Simulation summary

1. TaTi5C4 (space group P3m1, no. 156): HSE06 volume 12.3 Å³ per atom
2. TlPbI3 (space group Cmcm, no. 63), +3.6% biaxial strain in the (001) plane: PET-MAD-S 1.6 (machine-learned potential) volume 44.1 Å³ per atom [expt.: unstrained TlPbI3 (Cmcm): volume 40.81 Å³/atom (diffraction)]
3. NbSe (space group Cmcm, no. 63): r2SCAN volume 17.8 Å³ per atom
4. SrCa2N2 (space group P-3m1, no. 164): WC volume 18.1 Å³ per atom
5. Mn2Pd3Ge (space group P-3m1, no. 164), at 6 GPa: r2SCAN volume 14.4 Å³ per atom
6. Mg3Hg3Se4Te2 (space group P3m1): AM05 volume 29.6 Å³ per atom
7. TiPtS2Se2 (space group P-3m1, no. 164), -1.5% biaxial strain in the (11-20) plane: optB88-vdW volume 20.7 Å³ per atom
8. ScKSnS4 (space group Imma): r2SCAN volume 25.9 Å³ per atom
9. In5GaN2As4 (space group Cm, no. 8), -2% biaxial strain in the (010) plane: PET-OMAD-S (machine-learned potential) volume 22.1 Å³ per atom
10. SiCP2 (space group Pmn2_1, no. 31): r2SCAN+D3(BJ) volume 14.5 Å³ per atom
11. Rb2MgMnF6 (space group P4/mmm, no. 123), +1% biaxial strain in the (001) plane: PBEsol (remark: not the ground state) volume 14.4 Å³ per atom
12. ScN (space group P4_2/mnm, no. 136): PBEsol volume 14.5 Å³ per atom [expt.: ScN (Fm-3m): volume 10.94 Å³/atom (diffraction)]
13. Bi2Te3 (space group Imm2, no. 44): vdW-DF-C09 volume 34.7 Å³ per atom [expt.: Bi2Te3 (R-3m): volume 33.95 Å³/atom (diffraction)]
14. Ti2MoSiGe5 (space group C2): r2SCAN volume 15.2 Å³ per atom
15. Mo4AuGeC2 (space group P-6m2), -1.6% uniaxial strain along [11-20]: PET-OMAD-S (machine-learned potential) volume 13.2 Å³ per atom
16. Yb3InC (space group Pm-3m): PBEsol (remark: doubtful: two programs disagree under PBEsol) volume 24.0 Å³ per atom